Simulation summary

formula & symmetry & functional & result & measured \\
\hline
NaIrSn4 & I4/mcm, #140 & r2SCAN & density 7.75 g/cm³; cohesive energy 3.72 eV/atom; states at Fermi level 0.22 per eV per atom & - \\
V5Re2B8 & Immm, #71 & PBE & energy of formation -0.69 eV/atom & - \\
Mg2Be3Si & P63/mmc, #194 & r2SCAN & energy of formation 0.13 eV/atom & - \\
HgWO4 & C2/c & PBEsol & volume 13.6 Å³/atom & volume 13.47 Å³/atom (295 K, diffraction) \\
scandium metaphosphate & P-6c2, #188 & r2SCAN0 & computed least direct gap 8.38 eV; density 2.40 g/cm³ & ScP3O9 (I-43d): density 2.53 g/cm³ (calculated from X-ray cell) \\
cadmium metaarsenate & P-31m, #162 & r2SCAN+rVV10 & volume 11.0 Å³/atom & volume 10.91 Å³/atom (293 K, diffraction) \\
CoNi & P4/nmm, #129 & r2SCAN & energy of formation 0.00 eV/atom & - \\
Mo2MnB3 & Cmcm, #63 & r2SCAN & volume 9.8 Å³/atom & - \\
Sr2Eu2Bi2O & I4/mmm, #139 & r2SCAN & energy of formation -1.72 eV/atom & - \\
Sr2MnWO6 & P21/c & PBEsol & density 6.74 g/cm³ & Sr2MnWO6 (cubic, (NH4)3FeF6 type, Fm-3m): density 6.59 g/cm³ (calculated from lattice constant) \\
KCrSe2 & R-3m & r2SCAN & density 4.40 g/cm³; energy above competing phases -57 meV/atom; cohesive energy 3.48 eV/atom & - \\
RbAgCrF6 & F-43m & r2SCAN+U & density 3.94 g/cm³ & - \\